SCAN run on trigonal MgGeN2 in No. 156 finished: calculated E_gap = 0.4 eV; vs experiment: MgGeN2 (Pna21): band gap 4.28 eV (film, optical transmittance)
PW91 run on orthorhombic PtNiGe2 (1 0 0) in No. 31, 7.3 Å film finished: N(E) within ~0.2 eV of EF = 0.514 states/eV per atom
rSCAN run on trigonal W3TiSi2C6 in No. 157 finished: N(E) within ~0.4 eV of EF = 0.395 states/eV per atom
DFT-PBE run on rhombohedral Pb4Sn4S4Te3Se in No. 160 finished: formation energy per atom = -0.5 eV atom⁻¹
DFT-PBE run on orthorhombic TaNb3O8 in No. 65 finished: N(E) within ~0.4 eV of EF = 0.475 states/eV per atom
DFT (r2SCAN) run on trigonal WMoN2 (11-20) in No. 156, 5.6 Å film finished: N(E) within ~0.2 eV of EF = 0.471 states/eV per atom
DFT-PBEsol run on orthorhombic Al4BSbAs4 in No. 44 finished: average As nearest-neighbor distance = 2.273 Å
vdW-DF2 run on CoP in Pnma, (100) surface, 5.0 Å film finished: N(E) within ~0.2 eV of EF = 0.932 states/eV per atom
hybrid DFT (HSE06) run on rhombohedral PbCdI4 in No. 166 finished: calculated widest DOS gap near the Fermi level EF = 2.685 eV, calculated occupied-unoccupied gap = 2.685 eV
PET-MAD-S 1.6+D3(BJ) (machine-learned potential) run on monoclinic HfSnS4 in No. 10, nanosheet, 1 layer finished: cleavage energy = 0.3 J/m2
SevenNet-0 (machine-learned potential) run on monoclinic Ga2Al3P4As in No. 8, Zn replacing Al (ZnAl) (site 2 of 3), 1 in 9 finished: substitution energy E_sub = 0.9 eV
EAM (force field) run on trigonal TiAl in No. 164 (remark: doubtful: it relaxed to a cell whose proportions differ from the given one's by over 8%) finished: V/N = 17 A^3/atom
DFT-PBEsol run on hexagonal CaFeOS in No. 186, N replacing O (NO), 1 in 8 (remark: not the ground state; doubtful) finished: cell parameter a = 3.728 Å, unit-cell edge length c = 10.74 Å, mean dopant–nearest-neighbour distance = 1.714 Å, relative change in mean atomic volume = -1.210 %
PBE+D3(BJ) run on gamma-InSe, Sn replacing In (SnIn) (site 1 of 2), 1 in 14 (remark: doubtful) finished: unit-cell edge length c = 24.82 Å
PBE+D3(BJ) run on BiTeCl in P63mc, sheet, 3 layers finished: average nearest-neighbour interatomic distance = 2.967 Å, geometric thickness (center to center of the outermost atoms) = 15.91 Å, average interlayer spacing = 6.258 Å
DFT-PBE run on RuCoNiAl3 in P3m1 finished: formation energy per atom = -0.6 eV atom⁻¹
PBEsol+D3(BJ) run on tetragonal Li3Cl2Br in No. 139 finished: GH = 25.60 GPa, Hill Young's modulus EH = 62.33 GPa, c11 = 70.85 GPa, c12 = 20.02 GPa, c13 = 19.12 GPa, c33 = 72.83 GPa
MACE-MPA-0 (machine-learned potential) run on MgGe3O4, nanosheet finished: formation energy per atom = -1.5 eV atom⁻¹
DFT-PBE run on tetragonal WMo2 (0 0 1) in No. 139, 9.4 Å film finished: workfunction = 3.8 eV
DFT-PBE run on Ga2Sc2P3N in I4/mmm (remark: doubtful: the average over energy may be far from the value at the Fermi level itself, and can even change the other way) finished: N(E) within ~0.4 eV of EF = 0.216 states/eV per atom
DFT (r2SCAN) run on B1 NbC finished: V/N = 11 A^3/atom; vs experiment: volume 11.16 Å³/atom (diffraction)
DFT (LDA) run on rhombohedral GaBAs2 in No. 160 finished: calculated Eg^dir = 0.292 eV
DFT (LDA) run on MgCu2-type ZrZn2, neutral Zn on the Zr site (ZnZr), 24-atom cell, Zr-rich (remark: doubtful: it includes the strain energy of another functional's geometry) finished: defect formation enthalpy ΔHf = 1.3 eV
DFT-PBEsol run on cubic IrO2 (1 1 0) in No. 205, 3.4 Å film finished: E_surf = 2.0 J/m2